Calculated properties

Calculations on NiCoF6 [P21/c] with r²SCAN+U yield a volume of 11.6 Å3/atom.
With r²SCAN+rVV10, we obtain for Sr₂CrB₂O₆ [C2/m, no. 12] a volume of 11.8 Å3/atom.
Calculations on VScN₂Cl₂ [P2₁/m, no. 11] with DFT (PBE) yield a volume of 20.3 Å3/atom.
Experiment gives KLiTe (P4/nmm) a volume of 30.12 Å³/atom (diffraction). With DFT (r2SCAN), we obtain for KLiTe [F-43m] a volume of 29.4 Å3/atom.
Calculations on SrNiN [Cmcm] with r²SCAN+rVV10 yield a volume of 18.1 Å3/atom.
With DFT (r2SCAN), we obtain for magnesium manganese chromium oxide (MgMn₂Cr₂O₈) [C2/m, no. 12] a volume of 9.6 Å3/atom.
Calculations on B₂CN₂ [R3m, no. 160] with DFT (r2SCAN) yield a volume of 5.9 Å3/atom.
Calculations on Cs4MgCr3Br12 [Im-3] with DFT (r2SCAN) yield a volume of 30.9 Å3/atom.